Calculated properties

TiPt2NiSi4 (space group Pm), -2% axial strain in the [010] direction by DFT (PBE) -> density of states N(E) averaged over approximately E_F ± 0.2 eV 0.583 states/eV per atom, strain-induced change in total energy 1.853 meV atom⁻¹, uniaxial tensile stress (negative in compression) -1.861 GPa
ordered Mg0.25Zn0.75O (space group P3m1), -1% equibiaxial strain in (0001) by PET-OMat-S (machine-learned potential) -> strain-induced change in total energy 1.632 meV atom⁻¹, mean in-plane normal stress in the tension-positive convention -2.097 GPa
Ge3N4 (space group I-43d) by DFT (PBE) -> volume 11.6 Å³ per atom
MnNi3 (space group P4/mmm), -1.6% axial strain in the [001] direction by DFT (PBE) -> calculated electronic band gap 0.00 eV [experiment: unstrained MnNi3 (ordered fcc, Pm-3m): band gap 0 eV (metallic, no gap)]
TiV3O8 (space group Pmm2) by DFT (PBE) -> largest single-site spin moment (m_max) 0.816 μ_B
Co2Ag3Cu (space group P2/m) by DFT (r2SCAN) -> calculated electronic band gap 0.00 eV
WNbCSi (space group R3m), +3.6% equibiaxial strain in (0001) by DFT (r2SCAN) -> cell parameter a 3.242 Å, length of lattice vector c 18.44 Å, density ρ 9.402 g/cc, mean nearest-neighbor separation 2.288 Å, shortest Si–neighbor distance in the first coordination shell 2.647 Å, largest Si–ligand distance in the first coordination shell 3.242 Å
orthorhombic InS (space group Pnnm), -1.5% biaxial strain in the (001) plane by DFT (PBEsol) -> cell parameter a 4.292 Å, lattice parameter b 10.54 Å, length of lattice vector c 3.986 Å, density ρ 5.410 g/cc, mean nearest-neighbor separation 2.498 Å, shortest In–neighbor distance in the first coordination shell 2.498 Å [experiment: InS (orthorhombic, Pnnm): a = 4.451, b = 10.65, c = 3.946 Å (single crystal, 275 K, single-crystal X-ray diffraction, on the paper's own axes); unstrained InS (orthorhombic, Pnnm): density 5.2 g/cm³ (298 K)]
ReSnS2Te2 (space group Imm2), -0.5% biaxial strain in the (100) plane by DFT (r2SCAN) -> density of states N(E) averaged over approximately E_F ± 0.4 eV 0.369 states/eV per atom, strain-induced change in total energy 0.352 meV atom⁻¹, mean in-plane normal stress in the tension-positive convention -0.262 GPa
PbGeSi14 (space group P-42m) by RPBE (remark: doubtful: the gap is so narrow that the bands may be crossed or inverted) -> calculated smallest direct gap 0.067 eV
HfCl3 (space group P63/mcm) by PET-OMAD-S (machine-learned potential) (remark: doubtful: it includes the strain energy of another functional's geometry) -> formation enthalpy -1.75 eV per atom [experiment: HfCl3 (phase not stated): formation enthalpy -778 kJ/mol]
HgBa2CoO4 (space group P4/mmm), -0.75% uniaxial strain along [100] by DFT (PBEsol) -> density of states N(E) averaged over approximately E_F ± 0.2 eV 0.361 states/eV per atom, degree of spin polarisation around E_F -51.08 %, largest single-site spin moment (m_max) 1.579 μ_B, strain-induced change in total energy 0.339 meV atom⁻¹, uniaxial tensile stress (negative in compression) -0.850 GPa
Cu2GaAlO4 (space group P-3m1) by PBEsol0 -> calculated electronic band gap 3.59 eV [experiment: CuAl0.5Ga0.5O2 (alloy, R-3m): band gap 2.84 eV (optical absorption)]
Sc2TaNbO8 (space group P2), +1.2% uniaxial strain along [100] by DFT (PBEsol) -> largest Ta–ligand distance in the first coordination shell 2.130 Å, mean transverse strain ε_trans -0.491 %
ordered Sn0.5Ge0.5 (space group F-43m) by DFT (PBEsol) -> bulk elastic modulus 52 GPa
CuFeTa2O7 (space group C2) by MACE-MPA-0 (machine-learned potential) -> volume 13.7 Å³ per atom
CaSc2TiO6 (space group Imm2) by MACE-MPA-0+D3(BJ) (machine-learned potential) -> wavenumber of the lowest-lying optical phonon at the Brillouin zone centre (negative if imaginary) 79.97 cm⁻¹
AlIn2N3 (space group P-3m1) by DFT (PBE) -> bulk elastic modulus 184 GPa
Pt2RuCoSi4 (space group Pm), at 12 GPa by DFT (PBE) -> density of states N(E) averaged over approximately E_F ± 0.2 eV 0.230 states/eV per atom
MgZn5O6 (space group Cm), +1.2% axial strain in the [100] direction by DFT (PBE) -> conduction-band effective mass 0.19 m₀
Hf2AgCd (space group P4mm), -1.5% equibiaxial strain in (001) by PET-OMAD-S (machine-learned potential) -> volume 19.6 Å³ per atom
La2LuYO6 (space group Pm) by HSE03 -> calculated smallest direct gap 5.404 eV
Cd2HfZrO6 (space group P4/mmm) by DFT (r2SCAN) (remark: doubtful) -> density of states N(E) averaged over approximately E_F ± 0.2 eV 0.029 states/eV per atom
ordered Sc0.5Al0.5N (space group P4/mmm) by GW (G0W0 from PBE) -> calculated electronic band gap 1.89 eV